| compound | space group | system | theory | remark | top optical phonon [cm-1] | experimental value |
|---|---|---|---|---|---|---|
| B2 MgSc | Pm-3m | +2% uniaxial strain along [110] | DFT-LDA | without LO-TO splitting | 282 | - |
| anatase TiO2 | I41/amd | - | SevenNet-0 (machine-learned potential) | without LO-TO splitting | 546 | highest zone-centre phonon = 639 cm⁻¹ (anatase, powder, Raman) |
| MnFePdNi₅ | Amm2, No. 38 | - | MACE-MPA-0 (machine-learned potential) | without LO-TO splitting | 267 | - |
| TlGaPAs | Pmm2, No. 25 | -1% strain applied along the [001] axis | DFT (PBEsol) | without LO-TO splitting | 312 | - |